At the r2SCAN level, Cs2AgBiCl6 double perovskite [Fm-3m] shows a calculated VBM–CBM gap of 2.18 eV. When it is measured, the band gap is 2.77 eV (elpasolite (double perovskite), powder, indirect).
At the HSE06+D3 level, Cl2 Cr1 [Cmc21] (remark: not the ground state) shows a net spin moment of 1.33 Bohr magnetons per atom.
According to DD-RSH-CAM, Cu1 Sc1 Se2 [P3m1] has a calculated lowest direct band-gap energy E_dir of 2.470 eV.
According to PBEsol, HfZrO4 [P21/c] has an ε(0) of 30.8. Experiment gives Hf0.5Zr0.5O2 (alloy, mixed orthorhombic/tetragonal) a static permittivity of 36 (298 K, 10 nm ALD film, oxygen-rich (10 s ozone dose), 1 kHz, zero bias, small-signal capacitance).
At the r2SCAN+D3(BJ) level, pentaerythritol (C5H12O4) shows a volume per atom of 7.2 Å^3/atom. Experimentally, it has a volume of 7.49 Å³/atom (15 K, diffraction).
According to PBEsol, I2 Yb1 [Pnnm] ([001]–[100] shear strain: +3.6%) has an absorption edge at α = 10 μm⁻¹ of 4.393 eV, a R at 589 nm of 14.52 %, an optical constant n at 589 nm of 2.231, an imaginary part of the refractive index at 589 nm of 0.000, an optical constant n at 193 nm of 2.075 and an imaginary part of the refractive index at 193 nm of 1.762.
According to r2SCAN, Hg1 Se4 Zn3 [P-4m2] has a ΔHf of -0.70 eV atom⁻¹.
According to PBEsol, Br4 K2 Mn1 [I4/mmm] (remark: not the ground state) has a directionally averaged hole effective mass (harmonic mean) of 0.455 m₀, a Voigt–Reuss–Hill shear modulus of 8.11 GPa, a Young's modulus (Voigt–Reuss–Hill average) of 21.45 GPa, an elastic modulus C11 of 37.57 GPa, an elastic modulus C12 of 8.87 GPa and an elastic modulus C13 of 12.98 GPa.
At the PBEsol level, Ga2 Ge1 In2 O8 [C2/m] (-3% biaxial strain parallel to (001)) shows a strain energy of 18.50 meV/atom and an average in-plane normal stress (+ tensile, − compressive) of -7.201 GPa.
At the r2SCAN level, Be3 Pb3 S2 Se4 [Cm] (uniaxial strain ∥ [010]: -1.5%) shows a directionally averaged hole effective mass (harmonic mean) of 0.604 m₀, a median energy of optical excitations of 4.830 eV, a strain energy of 1.290 meV/atom and a uniaxial stress (+ tensile, − compressive) of -1.077 GPa.
At the PBEsol level, Fe3 Ni5 [R-3m] shows a volume per atom of 10.7 Å^3/atom.
According to GW (G0W0 from r2SCAN), Bi2 Pb1 S4 [R-3m] (-3% biaxial strain parallel to (0001)) has a calculated lowest direct band-gap energy E_dir of 1.353 eV.
According to MACE-MPA-0 (machine-learned potential), Mg2 S1 Se4 Zn3 [R3m] (remark: without LO-TO splitting) has an ω_max(Γ) of 332 cm-1.
At the LDA level, Ba2CaSeO6 [Fm-3m] shows a K0 of 132 GPa.
At the r2SCAN level, CdHgZn2Te4 [Cm] (-0.5% biaxial strain in the (001) plane) shows a maximum distance from Cd to its first-shell neighbors of 2.818 angstrom and an out-of-plane strain normal to (001) of 0.527 %.
According to r2SCAN, Co2 Ta3 V1 [Fmm2] has an a-axis lattice constant of 4.903 angstrom, a unit-cell parameter b of 8.468 angstrom, a unit-cell edge length c of 8.457 angstrom, a calculated density of 13.46 g/cm^3 and an avg. NN distance rNN of 2.520 angstrom.
At the r2SCAN level, Co1 Ge1 La2 Si1 [Cm] (uniaxial strain ∥ [100]: -1.6%) shows a calculated VBM–CBM gap of 0.00 eV.
At the r2SCAN level, F6 Mg1 Tc1 [R-3] (pressure: 5 GPa) shows an a-axis lattice constant of 4.753 angstrom, a unit-cell edge length c of 13.72 angstrom, a calculated density of 4.384 g/cm^3, an avg. NN distance rNN of 1.931 angstrom, a minimum distance from Tc to its nearest neighbors of 1.928 angstrom and a maximum distance from Tc to its first-shell neighbors of 1.928 angstrom.
At the SOGGA level, defect chalcopyrite MnGa2Se4 (+−+− spin arrangement) shows a largest single-site spin moment (m_max) of 4.155 μB and an energy relative to the solution from a ferromagnetic initial guess of -12.56 meV per Mn atom. Experiment gives MnGa2Se4 (I-4) an ordered moment of 4.8 μB (for Mn, neutron powder diffraction at 4.2 and 3 K).
At the BLYP level, Br2 Cl2 Cs2 F2 Pb1 [Fmmm] (remark: doubtful: it includes the strain energy of another functional's geometry) shows a ΔHf of -1.75 eV atom⁻¹.
According to optB86b-vdW, Pt2Mo-type VNi2 [Immm] has a calculated VBM–CBM gap of 0.00 eV.
According to B1WC, PbGe2Si5 [Pmm2] has a calculated lowest direct band-gap energy E_dir of 0.836 eV and a median energy of optical excitations of 4.156 eV.
At the r2SCAN+SOC level, Cd3SnPb2As3Sb3 [Cm] shows a DOS near EF (about ±0.4 eV) of 0.135 states/eV per atom.
At the BEEF-vdW level, Co2 Mg3 Y2 [C2/m] (remark: doubtful: it includes the strain energy of another functional's geometry) shows a ΔHf of -0.11 eV atom⁻¹.